Simulation summary

Ti₃TaAl₂C₂ (P3m1) by PBEsol => resistivity at 300 K 20.3 μΩ cm
Hg₂Zn₃SeTe₄ (R3m) by HSE06 => calculated band gap 0.45 eV
wurtz-kesterite Cu₂ZnSiS₄, -1.2% (100) biaxial strain by r2SCAN => static permittivity 8.7
CuMn₂InS₄ (I4̄2m) by r2SCAN+rVV10 => calculated smallest direct gap 1.547 eV
CsKF₂ (R3̄m) by PBEsol => lowest optical phonon at the zone centre (negative if imaginary) 70.37 cm⁻¹, mean electronic relative permittivity 2.272, long-wavelength refractive index (mean over directions) 1.508, birefringence (extraordinary less ordinary index) -0.017
HfZr₂Pt₃In₃ (Amm2) by r2SCAN => density 12.24 g/cm³, mean distance to the nearest neighbour 2.785 Å, lattice constant a 3.649 Å, lattice constant b 12.86 Å, lattice constant c 7.464 Å, mean distance from the In site to its 4 nearest neighbours 2.730 Å
Mg₂ScAl₃O₈ (Cm) by MACE-MPA-0 (machine-learned potential) (remark: without LO-TO splitting) => top optical phonon 736 cm⁻¹
Mg₃Hf₂TiIr₃Al₃ (Imm2), +0.75% (001) biaxial strain by r2SCAN => lattice constant a 4.511 Å, lattice constant b 13.52 Å, lattice constant c 6.283 Å, density 9.839 g/cm³, mean distance to the nearest neighbour 2.702 Å, shortest distance from Al to its first shell of neighbours 2.717 Å
Na2ScInI6 (R3) by PBEsol => lowest optical phonon at the zone centre (negative if imaginary) 31.87 cm⁻¹, mean electronic relative permittivity 5.185, long-wavelength refractive index (mean over directions) 2.277
WVC₂ (P31m), same cell size and shape as WTiC₂ by r2SCAN+SOC => density of states within about 0.4 eV of the Fermi level 0.364 states/eV per atom
Ta₂NbIr (P4/mmm) by HSE06 => density of states within about 0.2 eV of the Fermi level 0.469 states/eV per atom, mean Fermi velocity 5.165 10⁵ m/s
BaSr5Si2O10 (Fmm2) by HISS+SOC => calculated band gap 6.08 eV
Zr2CN (Pmma) by r2SCAN+SOC => volume 12.5 Å³ per atom
orthorhombic Ag₃Sn, -2% (001) biaxial strain by HSE06 => calculated band gap 0.00 eV [experiment: unstrained Ag3Sn (Pmmn): band gap = 0 eV (a metal, no gap)]
Na₂UO₄ (I4/mmm) by r2SCAN => volume 15.6 Å³ per atom [experiment: Na2UO4 (Pccn): volume = 14.49 Å³/atom (diffraction)]
Ce2N2Te (P-3m1) by PBEsol => calculated smallest direct gap 0.391 eV
Zr₃Pt₃Ge₂C (I4̄m2) by r2SCAN => energy of formation -0.60 eV per atom
Si₃C₂Ge (I4̄m2), +1.5% (100) biaxial strain by LDA => density of states within about 0.2 eV of the Fermi level 0.170 states/eV per atom
HfCuSi₂ (P4/nmm), -1.2% (001) biaxial strain by r2SCAN+SOC => calculated band gap 0.00 eV
SrCuH₄ (I4/mcm) by SevenNet-l3i5 (machine-learned potential) (remark: without LO-TO splitting) => top optical phonon 1734 cm⁻¹
SnSi₂Ge₃ (P3m1) by r2SCAN => lattice constant a 4.036 Å, lattice constant c 20.10 Å, density 4.601 g/cm³, mean distance to the nearest neighbour 2.442 Å
Mg₂C (Fm3̄m), +0.75% (110) biaxial strain by HSE06 => calculated smallest direct gap 2.194 eV
MgCdZn₃S₅ (R3m) by PBEsol+D3(BJ) => mean electron mass 0.17 electron masses
La₂ZnCd₃ (P6̄m2) by rSCAN => density of states within about 0.4 eV of the Fermi level 0.763 states/eV per atom